Computed values

[DFT (PBEsol)] BaB2SiS6 (P1): theoretical smallest direct gap = 2.652 eV
[r2SCAN+D3(BJ)] rhombohedral indium(II) selenide (R-3m): theoretical smallest direct gap = 0.776 eV; vs experiment: InSe (layered): smallest direct gap = 1.42 eV (optical)
[hybrid DFT (HSE06)] triclinic trizinc divanadate (P-1), at a pressure of 15 GPa: theoretical smallest direct gap = 3.981 eV; vs experiment: Zn3V2O8 (Cmce) at ambient pressure: band gap = 2.96 eV (powder, UV-vis absorption edge with integrating sphere)
[mBEEF] perovskite bismuth indate (Pna21): theoretical smallest direct gap = 3.518 eV
[hybrid DFT (HSE06)] Zr2N2O (C2/m): theoretical smallest direct gap = 3.042 eV
[B1WC] orthorhombic CdZn3SeTe3 (Pmm2): theoretical smallest direct gap = 1.794 eV
[hybrid DFT (HSE06)] Sb2Te3 (P21/m): theoretical smallest direct gap = 0.636 eV
[DD-RSH-CAM] triclinic Cu2HgBrCl2I (P1), (001) biaxial strain, ε∥ = +1.6%, ε⊥ = 0: theoretical smallest direct gap = 2.846 eV
[DFT (PBEsol)] Lu2BiSbO6 (R3), +1% biaxial strain in the (0001) plane, other dimensions held: theoretical smallest direct gap = 3.158 eV
[GAM] ScBiO3 (Cc): theoretical smallest direct gap = 2.916 eV
[evGW0@PBEsol] Ga5PAs4 (I-4m2): theoretical smallest direct gap = 1.592 eV; vs experiment: GaP0.2As0.8 (alloy, F-43m): band gap = 1.65 eV (300 K, direct, electroreflectance)
[ωB97X] orthorhombic LiMgTlO3 (Imm2): theoretical smallest direct gap = 7.446 eV
[DD-RSH-CAM] CdI2-type silicon(IV) sulfide (P-3m1), at a pressure of 4.5 GPa: theoretical smallest direct gap = 2.987 eV
[GFN1-xTB (tight binding)] 4H-carborundum (P63mc), at a pressure of 7.5 GPa: theoretical smallest direct gap = 3.129 eV; vs experiment: SiC (cubic, F-43m) at ambient pressure: smallest direct gap = 6.0 eV (300 K)
[r2SCAN+SOC] trigonal CaMg5P4 (P-3m1): theoretical smallest direct gap = 2.632 eV
[AM05] tetragonal LaCu2BiO2Se2 (P4mm), +1.5% biaxial strain parallel to (100) (remark: doubtful: the gap is so narrow that the bands may be crossed or inverted): theoretical smallest direct gap = 0.134 eV
[HISS+SOC] Rb3AuI2 (I4/mmm): theoretical smallest direct gap = 3.492 eV, shear modulus (Hill average) = 5.08 GPa, Young's modulus (Hill average) = 13.02 GPa, elastic constant C11 = 16.41 GPa, elastic constant C12 = 10.64 GPa, elastic constant C13 = 2.79 GPa
[CAM-B3LYP+SOC] rhombohedral BiAlO3 (R3c): theoretical smallest direct gap = 6.543 eV
[PBEsol0] Pb5S3Se2 (R-3m): theoretical smallest direct gap = 1.106 eV
[DFT (PBEsol)] monoclinic Cs2Ac2SeS3 (Pm), +1.6% uniaxial deformation along [100]: theoretical smallest direct gap = 2.400 eV
[r2SCANh] tetragonal GaAl2BN4 (I-42m), -2% biaxial strain parallel to (001): theoretical smallest direct gap = 4.502 eV
[hybrid DFT (HSE06)] orthorhombic barium silicide (Pnma), +0.5% uniaxial deformation along [001]: theoretical smallest direct gap = 1.486 eV; vs experiment: BaSi2 (Pnma): smallest direct gap = 1.39 eV (film, 500 nm, 295 K, direct absorption edge from photocurrent spectrum)
[rMS-RPBEl] monoclinic Al4SiGe3P4 (Cm) (remark: doubtful: the cell isn't fully relaxed): theoretical smallest direct gap = 1.026 eV
[M05-2X] delafossite silver gallate (R-3m), +3% uniaxial deformation along [1-100]: theoretical smallest direct gap = 7.249 eV; vs experiment: unstrained AgGaO2 (β, Pna21): band gap = 2.1 eV
[DD-PBE0] orthorhombic AlBN2 (Pmn21), (001) biaxial strain, ε∥ = -1.5%, ε⊥ = 0: theoretical smallest direct gap = 6.638 eV
[DFT (PBEsol)] NaMgZnBO3Br2 (R3): theoretical smallest direct gap = 4.022 eV
[DFT (r2SCAN)] rhombohedral LuTlS2 (R-3m): theoretical smallest direct gap = 2.931 eV
[HSEsol+SOC] rhombohedral CuGaGe2O6 (R3) (remark: doubtful): theoretical smallest direct gap = 1.433 eV
[hybrid DFT (HSE06)] NaAuS3 (C2/c): theoretical smallest direct gap = 2.788 eV
[DFT (LDA)] orthorhombic CsRbLi2I4 (Imm2), (100) biaxial strain, ε∥ = +2%, ε⊥ = 0: theoretical smallest direct gap = 3.398 eV
[SCAN0] rhombohedral Al2NP (R3m): theoretical smallest direct gap = 1.251 eV
[hybrid DFT (HSE06)] β-trisilicon tetranitride: theoretical smallest direct gap = 6.050 eV; vs experiment: Si3N4 (c (cubic), Fd-3m): band gap = 4.8 eV